Calculated properties

rocksalt hafnium(III) nitride (110) in Fm3̄m, No. 225, thickness t = 12.7 Å | GGA-PBEsol | theoretical band gap 0.0 eV [experimental value: bulk HfN (Fm-3m): band gap = 0 eV (a metal, no gap)]
Fe in Fm-3m, (111) surface, 9.8 Å film | WC (remark: doubtful) | density of states within about 0.2 eV of the Fermi level 1.841 states/eV per atom
HfTiAs₂Br₂ in Pm, No. 6 | rVV10 | hole mass (harmonic mean over directions) 1.413 m_e
Cs₄TeSe₅ in Cm, No. 8 | PW91 (remark: doubtful: it includes the strain energy of another functional's geometry) | energy of mixing from Cs2Te3 and Cs2Se3 in the Cc structure -17.11 meV/atom
molybdenum diphosphide (MoP₂) in Cmc2₁, No. 36 | GGA-PBEsol | volume 14 Å³/atom
In₂Ga in I4/mmm, No. 139 | GGA-PBEsol | formation energy 0.0 eV/atom
FeCoB in Fmmm | GGA-PBEsol | formation energy -0.3 eV/atom
FeB-type TiSi in Pnma, (010) surface, 3.6 Å film | GGA-PBEsol | surface energy 2.2 J/m2
Al₄SbP₃ in P4̄3m, No. 215 | GGA-PBEsol | volume 22 Å³/atom
diantimony trisulfide (Sb₂S₃) in R3̄m, No. 166, nanosheet, 2-layer-thick film | PBE+D3(BJ) | electron effective mass 0.15 m_e
gallium monosulfide (GaS) in R3m, No. 160, nanosheet, 2-layer-thick film | LDA | ionization potential 6.1 eV [experimental value: GaS (P63/mmc): ionisation energy = 6.5 eV (ultraviolet photoemission in ultrahigh vacuum)]
Zn₆Se₃TeS₂ in P2, No. 3 | GGA-PBEsol | bulk modulus 73 GPa
GeSb₂Se₄ in R3̄m, No. 166, neutral point defect V_Se (next to 3 Ge and 3 Se), 28-site supercell, all Δμ = 0 relative to the elemental phases | BLYP (remark: doubtful: it includes the strain energy of another functional's geometry) | formation energy -0.4 eV
Fe₃Co₃NiPd₂ (101̄0) in P31m, No. 157, thickness t = 11.5 Å | PET-OMat-S (machine-learned potential) | surface energy 1.9 J/m2
NbP in I41md, (110) surface, 5.9 Å film | GGA-PBEsol | surface energy 2.5 J/m2
CrTaO4 in Pmn21, (100) surface, 6.1 Å film | GGA-PBEsol | ionization potential 5.2 eV
β-YPS (110) in C2/m, No. 12, thickness t = 16.3 Å | vdW-DF-cx (remark: doubtful: it includes the strain energy of another functional's geometry) | surface energy 1.3 J/m2
Ti₂NbN₃ (001) in I4/mmm, No. 139, thickness t = 19.4 Å | revPBE | work function 3.0 eV
germanium(II) sulfide (GeS), point defect Sb_S in a sheet, 6.25% Sb doping | HSE06 (remark: doubtful: the step to a band edge, which was taken from another method's bands, may not hold here) | electron affinity 4.8 eV
HfSn₃O₈ in C2/m, No. 12, point defect S_O (site 3 of 3), 1 of 16 replaced | LDA | lattice constant a 9.644 Å | lattice constant b 6.464 Å | lattice constant c 4.791 Å | mean distance from the doped site to its 3 nearest neighbours 2.348 Å | change in volume per atom 3.742 %
In₂SeS in R3m, No. 160, nanosheet, 1-layer | LDA (remark: doubtful: it includes the strain energy of another functional's geometry) | formation energy -0.5 eV/atom
sulvanite-type copper tantalum selenide in P4̄3m, No. 215, neutral point defect V_Cu, calculated in a cell of 32 atoms | GGA-PBE | theoretical widest gap near the Fermi level 1.599 eV | theoretical gap between filled and empty levels 0.000 eV [experimental value: undoped Cu3TaSe4 (sulvanite, P-43m): band gap = 2.35 eV]
WMoSe₃Te in P3m1, No. 156, neutral point defect V_W, calculated in a cell of 24 atoms | GGA-PBEsol | theoretical gap between filled and empty levels 0.000 eV
NiAl, (001) film, about 10 Å thick (on the ordered crystal's own axes), with Ge for the outermost Al | r²SCAN | density of states within about 0.2 eV of the Fermi level 0.708 states/eV per atom
RbCu4S3 in P4/mmm, neutral Rb vacancy, 32-atom cell | GGA-PBEsol (remark: doubtful) | density of states within about 0.4 eV of the Fermi level 0.490 states/eV per atom
In₂Ga₂STe₃ in P3m1, No. 156, point defect Mg_In (next to 1 In and 3 S), 12.5% Mg doping | r2SCAN+D3(BJ) | lattice constant a 4.091 Å | lattice constant c 16.72 Å | mean distance from the doped site to its 4 nearest neighbours 2.586 Å | change in volume per atom -1.271 %
TaSiAs in P4/nmm | LAK | density of states within about 0.4 eV of the Fermi level 0.229 states/eV per atom
VSnS₄ in C2/m, No. 12, nanosheet, 1-layer | r2SCAN+D3(BJ) | formation energy -0.7 eV/atom
magnesium ferrite (MgFe₂O₄) in I4₁/amd, No. 141, neutral point defect Mg_Fe, 28-site supercell, all Δμ = 0 relative to the elemental phases | vdW-DF-cx (remark: doubtful: it includes the strain energy of another functional's geometry) | formation energy -3.3 eV
cubic aluminium antimonide | PBE+D4 | bulk modulus 55 GPa [experimental value: bulk modulus = 56 GPa]
RbNaS₃ in Cmc2₁, No. 36 | optB88-vdW | volume 27 Å³/atom
InGaS₂ in R3m, No. 160 | PBE+D3(BJ) | lattice constant a 3.730 Å | lattice constant c 23.73 Å | density 4.333 g/cm³ | mean distance to the nearest neighbour 2.444 Å | mean spacing of the layers 7.909 Å